Pt4SiGe3 (Pm) by PET-OMat-S (machine-learned potential) → modulus of rigidity (Hill average) 46.20 GPa, Young's modulus E in the Hill approximation 125.6 GPa
Ni3Cu2Al5 (P4/mmm), +3% uniaxial strain along [110] by DFT (PBE) → mean atomic volume 13 Å³ per atom
iron (Fe) (Fm-3m) by DFT (PBEsol) (remark: doubtful) → bulk elastic modulus 314 GPa [experiment: Fe (α, bcc, Im-3m): bulk modulus = 173 GPa (single crystal, 298 K, derived from measured single-crystal elastic constants)]
lanthanum oxide (La<sub>2</sub>O<sub>3</sub>) (Pbcn) by MACE-MPA-0 (machine-learned potential) → energy relative to the Ia-3 phase 70.69 meV atom⁻¹
NiInSi (I4mm) by DFT (PBE) → computed E<sub>gap</sub> 0.0 eV
ordered Al<sub>0.5</sub>In<sub>0.5</sub>N (P3m1) by GW (G0W0 from PBE) → computed E<sub>gap</sub> 1.6 eV [experiment: Al0.5In0.5N (alloy, wurtzite, P63mc): optical gap = 2.56 eV (film, sputtered on sapphire, degenerate n-type 10^20-10^21 cm-3, Burstein-Moss shifted)]
HfWSi (P3m1) by vdW-DF2 → bulk elastic modulus 138 GPa
ordered RuSe<sub>1.5</sub>Te<sub>0.5</sub> (P3m1) by PET-OMAD-S (machine-learned potential) (remark: doubtful: it includes the strain energy of another functional's geometry) → ΔE<sub>f</sub> -0.1 eV/atom
β-magnesium chloride (P-3m1), (0001)-plane biaxial strain: +1% by PBEsol+D3(BJ) → min. optical phonon freq. at Γ (imag. as negative) 171.9 cm^-1
RbKNiF4 (P4/mmm) by r2SCAN meta-GGA → largest local magnetic moment (spin contribution) 1.740 μB
Zr<sub>6</sub>Mn<sub>7</sub>Al<sub>16</sub> (Fm-3m) by DFT (PBE) → largest local magnetic moment (spin contribution) 2.510 μB
BaAu<sub>2</sub> (P6/mmm) by DFT-LDA → ΔE<sub>f</sub> -0.7 eV/atom
La6AgIn (P-6m2) by MACE-MPA-0 (machine-learned potential) → modulus of rigidity (Hill average) 10.40 GPa, Young's modulus E in the Hill approximation 28.41 GPa, second-order elastic constant C<sub>11</sub> 47.67 GPa, second-order elastic constant C<sub>12</sub> 28.79 GPa, second-order elastic constant C<sub>13</sub> 28.53 GPa, second-order elastic constant C<sub>33</sub> 52.28 GPa
TiVSi4 (F222) by r2SCAN meta-GGA → first-shell Si bond distance (max.) 2.748 Å
ordered Sn<sub>0.5</sub>Ge<sub>0.5</sub>O<sub>2</sub> (P-42<sub>1</sub>m) by PET-MAD-S 1.6+D3(BJ) (machine-learned potential) → modulus of rigidity (Hill average) 115.2 GPa, Young's modulus E in the Hill approximation 294.4 GPa, second-order elastic constant C<sub>11</sub> 278.2 GPa, second-order elastic constant C<sub>12</sub> 177.8 GPa, second-order elastic constant C<sub>13</sub> 157.8 GPa, second-order elastic constant C<sub>33</sub> 499.3 GPa
MoNbS<sub>2</sub>Se<sub>2</sub> (P3m1), at the lattice parameters of MoReS<sub>2</sub>Se<sub>2</sub> by vdW-DF-C09 → computed E<sub>gap</sub> 0.0 eV
ordered ZnSe<sub>0.8</sub>Te<sub>0.2</sub> (I-4m2) by SevenNet-0 (machine-learned potential) → mean atomic volume 25 Å³ per atom
zincblende Si<sub>0.5</sub>Ge<sub>0.5</sub>, (001)-plane biaxial strain: +0.5% by DFT (PBE) (remark: without LO-TO splitting) → ω<sub>max</sub>(Γ) 395 cm^-1 [experiment: Si0.5Ge0.5 (diamond-type random alloy, Fd-3m): highest zone-centre phonon = 490 cm⁻¹ (film, 300 K, Raman scattering)]
Cd<sub>3</sub>Br<sub>4</sub>Cl<sub>2</sub> (P-1), (100)-plane biaxial strain: -1.2% by PBE0@PBE → computed E<sub>gap</sub> 4.8 eV
tetragonal germanium dioxide, TiO2 (rutile) type input geometry by PBE0 → computed E<sub>gap</sub> 3.5 eV [experiment: band gap = 4.68 eV (rutile)]
Ga<sub>2</sub>InBAs<sub>4</sub> (Pm) by HSE06 hybrid DFT → computed E<sub>gap</sub> 0.4 eV
MgHgZnTe<sub>3</sub> (Imm2), ε = +2% along [010], all other strain components zero by PET-OMAD-S (machine-learned potential) → strain energy 2.558 meV atom⁻¹, longitudinal stress in uniaxial tension (+) or compression (−) 1.283 GPa
NaAsNF (R3m) by PBE+D3(BJ) → lattice constant a 3.125 Å, c lattice constant 18.28 Å, crystal density 4.219 g cm⁻³, mean NN distance 2.109 Å
C15 YFe<sub>2</sub> (Fd-3m), (111)-plane biaxial strain: -4.5% by CHGNet 0.3.0 (machine-learned potential) → strain energy 35.72 meV atom⁻¹, mean in-plane stress (negative in compression) -8.178 GPa